First-principles data

## ScRh₆Ga₅ (No. 12), zinc atom occupying a gallium lattice site (site 3 of 3), on 1 of 15 sublattice sites
r2SCAN meta-GGA results
unit-cell parameter a: 4.284 Å
lattice parameter b: 12.84 Å
cell parameter along the c axis: 6.068 Å
mean distance between the dopant and its 8 nearest neighbours: 2.618 Å
relative change in volume per atom: -0.173 %

## La₂Cd₂PSbO₂ (No. 99), tin atom occupying an antimony lattice site, on 1 of 4 sublattice sites
r2SCAN meta-GGA results
unit-cell parameter a: 4.245 Å
cell parameter along the c axis: 9.572 Å
mean distance between the dopant and its 4 nearest neighbours: 2.894 Å
relative change in volume per atom: 0.206 %

## Rb₃NiO₂ (No. 136)
HSE06 hybrid DFT results
unit-cell parameter a: 6.300 Å
cell parameter along the c axis: 7.392 Å

## molybdenum trioxide-II, phosphorus atom occupying a molybdenum lattice site, 6.25% P substitution
r2SCAN+rVV10 results
unit-cell parameter a: 3.923 Å
lattice parameter b: 3.606 Å
cell parameter along the c axis: 7.272 Å
mean distance between the dopant and its 4 nearest neighbours: 1.556 Å
relative change in volume per atom: 1.317 %

## ordered Mg₀.₅Cd₀.₅S₀.₇₅Te₀.₂₅ (No. 160)
HSE06 hybrid DFT results
unit-cell parameter a: 4.214 Å
cell parameter along the c axis: 41.50 Å
density: 3.881 g/cm^3
mean nearest-neighbour (NN) spacing: 2.537 Å
shortest nearest-neighbor distance: 2.445 Å

## skutterudite EuFe₄P₁₂
DFT (PBEsol) results
unit-cell parameter a: 7.717 Å
experimental value: a = 7.806 Å (X-ray diffraction)

## BaIrSnGe (No. 129)
r2SCAN meta-GGA results
unit-cell parameter a: 4.223 Å
cell parameter along the c axis: 12.13 Å
density: 7.994 g/cm^3
mean nearest-neighbour (NN) spacing: 2.836 Å
shortest nearest-neighbor distance: 2.466 Å

## NbW₃ (No. 131), manganese atom occupying a niobium lattice site, on 1 of 8 sublattice sites
r2SCAN meta-GGA results
unit-cell parameter a: 5.100 Å
cell parameter along the c axis: 5.040 Å
mean distance between the dopant and its 14 nearest neighbours: 2.924 Å
relative change in volume per atom: -1.173 %

## ordered Sn₆Ge₀.₅Si₀.₅O₈ (No. 156)
r2SCAN meta-GGA results
unit-cell parameter a: 7.388 Å
cell parameter along the c axis: 11.96 Å

## Co2AlSi2 (P-3m1), Li substituting for Al, 16.7% Li
r2SCAN meta-GGA results
unit-cell parameter a: 3.884 Å
cell parameter along the c axis: 4.583 Å
mean distance between the dopant and its 6 nearest neighbours: 2.361 Å
relative change in volume per atom: -0.502 %

## BaZn₂Sb₂ (No. 62)
r2SCAN meta-GGA results
unit-cell parameter a: 10.65 Å
lattice parameter b: 4.527 Å
cell parameter along the c axis: 11.59 Å
density: 6.081 g/cm^3
mean nearest-neighbour (NN) spacing: 2.835 Å
shortest nearest-neighbor distance: 2.664 Å
experimental value: a = 10.539, b = 4.502, c = 11.639 Å (single crystal, single-crystal X-ray diffraction, on the paper's own axes)

## Mo2V2S3Te5 (P3m1), Nb substituting for Mo (site 1 of 2), 1 in 6
rVV10 results
unit-cell parameter a: 3.481 Å
cell parameter along the c axis: 26.59 Å
mean distance between the dopant and its 6 nearest neighbours: 2.656 Å
relative change in volume per atom: 0.686 %

## La2Rh3PdSn2 (P3m1)
r2SCAN meta-GGA results
unit-cell parameter a: 4.555 Å
cell parameter along the c axis: 9.528 Å

## SnPtS₂Se₂ (No. 5)
r2SCAN meta-GGA results
unit-cell parameter a: 8.353 Å
lattice parameter b: 8.719 Å
cell parameter along the c axis: 4.998 Å
β (conventional cell): 121.5 deg

## ordered Ge₀.₁₂₅Si₀.₈₇₅ (No. 12), antimony atom occupying a germanium lattice site, on 1 of 6 sublattice sites
r2SCAN meta-GGA results
remark: doubtful: the k-mesh, or the interpolation on it, may be too coarse
unit-cell parameter a: 6.697 Å
lattice parameter b: 3.876 Å
cell parameter along the c axis: 25.48 Å

## delafossite ScCuO₂ (No. 166), tellurium atom occupying a scandium lattice site, on 1 of 7 sublattice sites
r2SCAN meta-GGA results
unit-cell parameter a: 3.276 Å
cell parameter along the c axis: 17.02 Å
mean distance between the dopant and its 6 nearest neighbours: 2.373 Å
relative change in volume per atom: 3.743 %